According to DFT (LDA), A15 Nb₃Ge (+1% equibiaxial strain in (110)) has a volume per atom of 16.3 Å³/atom. Experiment gives unstrained Nb3Ge (Pm-3n) a volume of 17.25 Å³/atom (diffraction).
At the PBE+D3(BJ) level, Mg4CdS5 [R3m] (on the lattice of Mg4CdSe5) shows an orientationally averaged effective hole mass (harmonic average) of 0.655 mₑ.
According to DFT-PBEsol, ScTaInC [#187] has a density ρ of 9.011 g/cm^3, a mean distance to the closest neighbouring atom of 2.414 Å, a lattice constant a of 3.199 Å, a lattice parameter c of 14.67 Å and an average distance from the Ta site to its 3 nearest neighbors of 2.166 Å.
At the DFT-PBEsol level, Ba₂TaTiO₆ [#225] shows a N(E) within ~0.2 eV of EF of 0.218 states/eV per atom, a polycrystalline shear modulus in the Voigt-Reuss-Hill approximation of 106.9 GPa, a VRH Young's modulus of 267.6 GPa, an elastic stiffness constant C11 of 328.6 GPa, an elastic stiffness constant C12 of 105.4 GPa and an elastic stiffness constant C44 of 103.8 GPa.
According to WC, a 2D sheet of In₄TeSeS₂ has a theoretical electronic band gap of 1.15 eV.
According to DFT-PBE, a 2D sheet of SnSe₂ (ε_biax = -1.5% in plane) has an energy relative to the unstrained structure of 4.807 meV atom⁻¹ and a mean in-plane 2D stress (positive = tensile) of -1.207 N/m.
According to DFT-PBE, AgTlSe [#62] has a lattice constant a of 8.484 Å, a unit-cell edge length b of 4.692 Å, a lattice parameter c of 7.659 Å, a density ρ of 8.524 g/cm^3 and a mean distance to the closest neighbouring atom of 2.890 Å. Experimentally, it has a = 7.476, b = 4.638, c = 8.69 Å (on the paper's own axes) and a density of 8.93 g/cm³ (TiNiSi type, X-ray diffraction).
At the DFT-PBEsol level, FePtPdNi [#10] (under uniaxial strain of +4.5% in the [100] direction) shows a net magnetic moment μ of 1.10 Bohr magnetons per atom.
According to SevenNet-l3i5 (machine-learned potential), MnFe₂CoB₂ [#35] has a lowest optical phonon frequency at Γ (imaginary shown as negative) of 82.70 cm⁻¹.
At the PET-OMAD-S (machine-learned potential) level, L10 NiCu [#123] (remark: without LO-TO splitting) shows a highest phonon wavenumber at q = 0 (without LO–TO splitting) of 287 cm⁻¹.
At the rigid-ion Morse (force field) level, Sr₂ZrTiO₆ [#38] (remark: doubtful) shows a volume per atom of 13.2 Å³/atom.
At the DFT-PBEsol level, Ga2Al2SbPAs2 [Aem2] (-4.5% biaxial strain in the (010) plane, other dimensions held) shows an orientationally averaged effective hole mass (harmonic average) of 0.182 mₑ, an energy relative to the unstrained structure of 55.73 meV atom⁻¹ and a half-trace of the in-plane stress tensor (compression negative) of -9.107 GPa.